Simulation summary

GFN1-xTB (tight binding) predicts that Ti<sub>4</sub>V<sub>3</sub>N<sub>7</sub> (#12) ([100] axis strained uniaxially by -1%) has a mean atomic volume of 8 Å^3/atom.

MACE-MPA-0 (machine-learned potential) gives alpha-WSi<sub>2</sub> a mean atomic volume of 14 Å^3/atom. When WSi2 (I4/mmm) is measured, the volume is 13.48 Å³/atom (diffraction).

DFT (PBE) predicts that Sr<sub>2</sub>ZrRuO<sub>6</sub> (#87) ([001] axis strained uniaxially by -1%) has a mean atomic volume of 13 Å^3/atom.

GLLB-SC gives a sheet of Ge2SeTe (+3% biaxial strain in its plane) an average electron effective mass of 0.25 m0.

SevenNet-l3i5 (machine-learned potential) predicts that ScYO3 (P3m1) has a mean atomic volume of 13 Å^3/atom.

DFT (PBEsol) predicts that SnSi<sub>3</sub> (#160) ((0001) plane strained biaxially by +3%) has an ε<sub>⊥</sub> (normal to the (0001) plane) of -1.306 %.

HSEsol predicts that SrPbTiSnO<sub>6</sub> (#131) has a calculated E<sub>gap</sub> of 3.8 eV.

DFT (PBE) predicts that alpha-Hg<sub>3</sub>S<sub>2</sub>Cl<sub>2</sub> (2 GPa) (remark: without LO-TO splitting) has a highest Γ-point phonon frequency of 304 cm^-1.

MACE-MPA-0 (machine-learned potential) predicts that BiAs (#160) (remark: doubtful: it relaxed to a cell whose proportions differ from the given one's by over 8%) has a mean atomic volume of 29 Å^3/atom.

DFT (r2SCAN) predicts that ZrHfN (#31) (fixed ZrTiN cell) has an electronic density of states near the Fermi level (within about 0.2 eV) of 0.400 states/eV per atom.

DFT-LDA predicts that beta-SnSe ((010) plane strained biaxially by -1.5%) has a mean atomic volume of 25 Å^3/atom. As measured, unstrained SnSe (Fm-3m) has a volume of 27.27 Å³/atom (diffraction).

MS2 gives TaWMo2P4 (Pmm2) (-1.6% biaxial strain in the (001) plane) a calculated E<sub>gap</sub> of 0.0 eV.

DFT (PBE) predicts that Y<sub>2</sub>Co<sub>3</sub>Ni<sub>9</sub>P<sub>7</sub> (#174) has a net spin moment of 0.0 μ_B/atom.

PET-MAD-S 1.6 (machine-learned potential) gives WMoO6 (P21) (+2.4% biaxial strain in the (001) plane, other dimensions held) (remark: without LO-TO splitting) a highest Γ-point phonon frequency of 992 cm^-1.

PET-OMat-S (machine-learned potential) predicts that PdPtGeSi (#31) has a G<sub>Hill</sub> of 53.17 GPa and an isotropic Young's modulus in the Voigt–Reuss–Hill (VRH) scheme of 142.1 GPa.

PBE+D3(BJ) predicts that Bi2Te2ClI (P3m1) has a G<sub>Hill</sub> of 12.32 GPa, an isotropic Young's modulus in the Voigt–Reuss–Hill (VRH) scheme of 31.24 GPa, a single-crystal elastic constant C11 of 47.29 GPa, a single-crystal elastic constant C12 of 17.69 GPa and a single-crystal elastic constant C13 of 13.79 GPa.